| compound | symmetry | experimental value | method | volume [Å³/atom] |
|---|---|---|---|---|
| Sr2SiS4 | Pnma | - | r2SCAN | 24.4 |
| TlPuO(AsO4) | C2/c | - | r2SCAN+U | 16.8 |
| Bi2Pb6S7Se2 | R-3m | - | r2SCAN+rVV10 | 26.8 |
| BaSrPI | R3m | - | r2SCAN+rVV10 | 36.9 |
| Ba2Pt6InAl | R-3m | - | r2SCAN | 23.0 |
| CaMg2Sn2Sr | P-3m1 | - | r2SCAN | 28.4 |
| AgBa4O12Sn3 | Im-3m | - | r2SCAN | 14.2 |
| Al3HfSc12 | P4/mmm | - | r2SCAN | 22.4 |
| RhF4 | Cmmm | - | r2SCAN+rVV10 | 12.3 |
| Co2Sc2Ta | Immm | - | r2SCAN | 16.8 |
| HfZrMnCo | P4mm | - | r2SCAN | 17.2 |
| K2NpSnO6 | Fm-3m | - | r2SCAN+U | 14.1 |
| Cr2Eu2F11Fr | I4/mmm | - | r2SCAN+U | 16.0 |
| AgCdKS2 | P2/c | - | r2SCAN+rVV10 | 25.5 |
| CrNb2Se4 | C2/m | volume 19.17 Å³/atom (diffraction) | r2SCAN | 19.9 |
| K2NpScSe4 | P2/m | - | r2SCAN+rVV10 | 28.0 |